DFT results

HgIn2Se4 (P-42m) by GGA-PBEsol => volume 28.3 Å³ per atom; vs experimental value: HgIn2Se4 (I-4): volume 28.00 Å³/atom (diffraction)
LuIn4GaN6 (C2/m) by PET-OMAD-S (machine-learned potential) => lowest zone-centre optic mode frequency (negative when imaginary) 93.55 cm^-1
CuAuMnGeSe4 (I-4) by HSE => maximum spin magnetic moment on a single atom 4.568 μB
TiNi2 (Cmcm) by AM05 (remark: doubtful: it includes the strain energy of another functional's geometry) => formation energy per atom -0.42 eV per atom
Ta3Cu2 (I4/mmm) by SevenNet-0 (machine-learned potential) => volume 16.0 Å³ per atom
wurtzite BP (P63mc), -1.6% uniaxial strain along [11-20] by CAM-B3LYP => calculated min. direct gap 6.492 eV, E_strain 4.390 meV/atom, applied uniaxial stress (σ > 0 for tension) -7.318 GPa; vs experimental value: BP (F-43m): smallest direct gap 4.25 eV (film, photo- and electroreflectance)
Sr3Ca2ZnN3Cl3 (Cm) by GGA-PBEsol => average ε∞ 4.953, zero-frequency electronic refractive index (directional average) 2.225
ordered InSbS1.5Se1.5 (R3m), +2% biaxial strain parallel to (0001), zero out-of-plane strain by r2SCAN+D3(BJ) => mean nearest-neighbour distance 2.704 angstrom, shortest Sb–neighbor distance in the first coordination shell 2.673 angstrom, distance from antimony to the furthest atom in its first coordination sphere 2.999 angstrom
TiRh (Cmcm) by r²SCAN => formation energy per atom -0.81 eV per atom; vs experimental value: TiRh (phase not stated): formation enthalpy -143 kJ/mol (calorimetry at 1400 K, high-temperature mixing calorimetry)
ordered Ta0.5Nb0.5As (Imm2) by optPBE-vdW => volume 17.9 Å³ per atom
AlGa3Te4 (Pm-3m) by HSE => electronic DOS in a window of about ±0.4 eV centered on the Fermi energy 0.355 states/eV per atom
BaSiN2 (I-42d) by PET-MAD-S 1.6 (machine-learned potential) => formation energy per atom -1.30 eV per atom
BaCa3S4 (Cmmm) by GGA-PBEsol => formation energy per atom -2.15 eV per atom
FrPdSe2 (Cmcm) by HSE => calculated band gap 0.00 eV
CuBSe2 (I-42d), using the CuBS2 cell parameters by GGA-PBEsol => mean nearest-neighbour distance 2.023 angstrom, mean distance between the selenium site and the 2 closest atoms 1.959 angstrom
AuAgIn3Sn (Pmm2) by GGA-PBEsol => volume 23.9 Å³ per atom